Calculated properties

PBEsol run on PbSnSTe (#160), biaxially strained by -1% in the (0001) plane finished: strain along the (0001) plane normal = 1.080 %
PBE run on RuNb2CN2 (#12), at p = 8 GPa finished: electronic density of states near the Fermi level (within about 0.4 eV) = 0.426 states/eV per atom
PBE run on perovskite Ti3AlN finished: atomic volume = 14 Å^3/atom
PBE run on Ag2In2TeSe3 (Fmm2) finished: atomic volume = 30 Å^3/atom
MACE-MPA-0+D3(BJ) (machine-learned potential) run on ordered In0.6Al0.4As (#8) finished: bulk modulus B0 = 66 GPa
PBE+U run on Mn6Ag3O13 (#12) finished: formation energy from the elements = -1.4 eV/atom
RPBE run on CuCrO4, sheet (remark: doubtful) finished: largest on-site spin moment = 0.426 Bohr magnetons
PBE run on Ba2FeNbO6 (#123), biaxially strained by -3% in the (001) plane finished: lattice parameter a = 3.919 Å, cell parameter along the c axis = 8.788 Å, D_calc = 6.391 g/cm^3, mean NN distance = 2.134 Å, min. Nb–1NN distance = 1.959 Å, longest Nb bond length in the first coordination shell = 1.997 Å
PBE run on Ba2TiTaO6 (#123) finished: formation energy from the elements = -3.1 eV/atom
GW (G₀W₀@PBE) run on wurtzite AlN finished: calculated electronic band gap = 5.6 eV [observed: band gap = 6.1 eV (wurtzite, single crystal, 1.7 K, optical reflectance plus estimated exciton binding energy)]
PBE run on In4GaAl3N8 (#8), biaxially strained by -0.5% in the (001) plane finished: atomic volume = 13 Å^3/atom
r2SCAN run on Ta (Im-3m) finished: bulk modulus B0 = 203 GPa [observed: bulk modulus = 193 GPa]